Calculated properties

## Ga2AlP3 (I-4m2), at 6 GPa
PET-OMat-S+D3(BJ) (machine-learned potential) results
atomic volume: 19.0 Å^3/atom

## CaNa2S2 (P-3m1)
B1WC results
theoretical smallest valence-to-conduction band gap at the same k-point: 4.048 eV

## LiYTe2 (I41/amd)
DFT-PBEsol results
bulk modulus B: 41 GPa

## MgAg2GeO4 (I-4)
DFT (LDA) results
ΔE_f: -1.47 eV/atom

## ordered ZnS0.25Se0.75 (P3m1), at 3 GPa
DFT-r2SCAN results
minimum optical phonon frequency ω_min at the Γ point (imaginary modes negative): 43.12 cm-1

## MgPb2SnSe4 (C2/m)
DFT (LDA) results
remark: doubtful: the gap is so narrow that the bands may be inverted
hole effective mass (harmonic mean over directions): 0.151 m₀

## PbCl4 (C2/c)
LDA+SOC results
remark: without LO-TO splitting
ω_max(Γ): 331 cm-1

## K3Ta2BiO9 (P-3m1)
DFT-PBEsol results
static ε_r: 44.7

## CsRbSn2O3 (R-3m), -0.8% biaxial strain in the (10-10) plane
HISS results
remark: without LO-TO splitting
ω_max(Γ): 734 cm-1

## AlIn3S4Se2 (Cm)
DFT-PBEsol results
bulk modulus B: 20 GPa

## SrSn4S5 (Immm)
PET-OMAD-S (machine-learned potential) results
ΔE_f: -0.80 eV/atom

## Mg3CdO4 (Pmm2)
TASK results
hole effective mass (harmonic mean over directions): 1.008 m₀

## In2TeS4 (C2/m), -2.25% biaxial strain in the (001) plane
HSE06+D3 results
remark: without LO-TO splitting
ω_max(Γ): 364 cm-1

## K2SrSnTe4 (I-42m), +1.5% uniaxial strain along [100]
DFT-HSE06 results
theoretical smallest valence-to-conduction band gap at the same k-point: 1.771 eV

## Ba6NaCd2In3 (Immm)
DFT-PBEsol results
ΔE_f: -0.34 eV/atom

## Sn2PbSiO8 (Imm2)
DFT-PBEsol results
atomic volume: 11.5 Å^3/atom

## GaAl4N2P3 (I-4m2), +1.6% biaxial strain in the (001) plane
PET-OMat-S (machine-learned potential) results
E_strain: 3.654 meV/atom
avg. in-plane stress (+ = tension): 2.342 GPa

## A-type lutetium sesquioxide (P-3m1)
DFT-PBEsol results
static ε_r: 20.6
observed: Lu2O3 (cubic, Ia-3): static permittivity 12.5 (bulk value)

## ordered Rb0.5K1.5S (P-4m2)
MACE-MPA-0 (machine-learned potential) results
ΔE_f: -1.05 eV/atom

## MnAl2Te4 (I-42m), +3.38% shear strain between [001] and [110]
DFT-HSE06 results
average nearest-neighbor distance ⟨d_NN⟩: 2.653 Å
shortest Te–X distance (X in the first shell): 2.635 Å
first-shell Te bond distance (max.): 2.769 Å

## Ca2SnS3 (P-3m1)
DFT-PBEsol results
Debye temperature (elastic): 374.0 K

## Sr2NiAl2Ga (P-6m2)
MACE-MPA-0 (machine-learned potential) results
minimum optical phonon frequency ω_min at the Γ point (imaginary modes negative): 74.90 cm-1

## YWN3 (Pm), +2.4% biaxial strain in the (001) plane
B1WC results
theoretical electronic band gap: 2.15 eV

## Zn5HgO6 (C2/m)
DFT (LDA) results
atomic volume: 10.3 Å^3/atom

## stannic sulfide (Pnnm), on the lattice of PbS2
SCAN results
theoretical smallest valence-to-conduction band gap at the same k-point: 0.686 eV
observed: unstrained SnS2 (P-3m1): smallest direct gap 2.88 eV (optical measurement)

## KN3 (R-3m)
rMS-RPBEl results
atomic volume: 23.2 Å^3/atom
observed: KN3 (I4/mcm): volume 16.62 Å³/atom (diffraction)

## Zn7Se4S2Te (Cm)
DFT-r2SCAN results
atomic volume: 22.5 Å^3/atom

## In2SeBr4 (I4/mmm)
DFT-HSE06 results
ΔE_f: -0.48 eV/atom

## ScPdP (F-43m)
DFT-PBEsol results
C44: 62.83 GPa
polycrystalline Poisson's ratio ν (Hill average): 0.350
longitudinal wave speed c_L in a polycrystal: 5.693 km s⁻¹
speed of sound (shear waves, polycrystal): 2.733 km s⁻¹
Debye temperature (elastic): 353.7 K

## Ti3Al2 (R-3m)
DFT-PBEsol results
ΔE_f: -0.30 eV/atom

## Mg2ZnS3 (P-3m1), on the lattice of Mg2ZnSe3
evGW0@r²SCAN results
theoretical smallest valence-to-conduction band gap at the same k-point: 3.361 eV

## Tl2MnSnS4 (I-42m)
DFT-r2SCAN results
net spin moment: 0.00 μB per atom